{"formula": "Ca4SnAs4 (calcium tin arsenide)", "sg": "P-43n", "xc": "r²SCAN", "formation energy [eV per atom]": -1.11}
{"formula": "Lu-Hf-Os compound LuHf2Os6", "sg": "R-3m", "case": "(10-17) surface plane", "xc": "r²SCAN", "surface energy [J/m^2]": 2.81}
{"formula": "ZrTaSi2PS", "sg": "P4/nmm", "xc": "r²SCAN", "formation energy [eV per atom]": -0.94}
{"formula": "Rh-In-Al compound Rh2InAl", "sg": "Fm-3m", "case": "(331) surface plane", "xc": "r²SCAN+rVV10", "surface energy [J/m^2]": 1.94}
{"formula": "CsAg7Bi8F32", "sg": "I4/mmm", "case": "(112) surface", "xc": "PBEsol", "surface energy [J/m^2]": 0.26}
{"formula": "KReO3 (potassium rhenium oxide)", "sg": "Cmmm", "xc": "r²SCAN", "total magnetic moment per atom [μB per atom]": 0.00}
{"formula": "CaPtO3 (calcium platinum oxide)", "sg": "R-3", "case": "no spin", "xc": "r²SCAN", "mean atomic volume [Å3/atom]": 12.7, "experiment": "CaPtO3 (Cmcm): volume = 11.40 Å³/atom (diffraction)"}
{"formula": "NaAg2Mg2Ga3S8 (011) surface", "sg": "P2", "xc": "r²SCAN", "surface energy [J/m^2]": 0.51}
{"formula": "SrHfSiO5", "sg": "C2/c", "xc": "r²SCAN+rVV10", "shear elastic modulus [GPa]": 49, "Young modulus [GPa]": 130}
{"formula": "Ag2Al", "sg": "P4/nmm", "xc": "r²SCAN", "mean atomic volume [Å3/atom]": 16.8}
{"formula": "Lu2Y2C3 (lutetium yttrium carbide)", "sg": "I2_13", "xc": "r²SCAN's bands and phonons, by Fröhlich's formula", "Fröhlich coupling constant α of the more strongly coupled carrier (r2SCAN phonons)": 0.6}
{"formula": "BeB12N2", "sg": "R-3m", "xc": "r²SCAN+rVV10", "formation energy [eV per atom]": -0.50}
{"formula": "MgSn(CO3)2", "sg": "R-3", "xc": "a hybrid's calculation of manganese's light (HSE06 ΔSCF on r²SCAN+U's structure, scaled to measurement)", "emission energy Eem of Mn²⁺ [eV]": 1.77}
{"formula": "Nd2SmPa3O12 (neodymium samarium protactinium oxide)", "sg": "P-3m1", "xc": "r²SCAN", "crystal density [g/cc]": 8.94, "energy relative to the most stable decomposition products [meV per atom]": 0}
{"formula": "Cs2BeSiTe4", "sg": "C2", "xc": "a fit to the RPA's screening (on r²SCAN's bands)", "inverse screening length [Å⁻¹]": 1.11}
{"formula": "Nb6I13F", "sg": "C222_1", "xc": "r²SCAN+rVV10", "formation energy [eV per atom]": -0.77}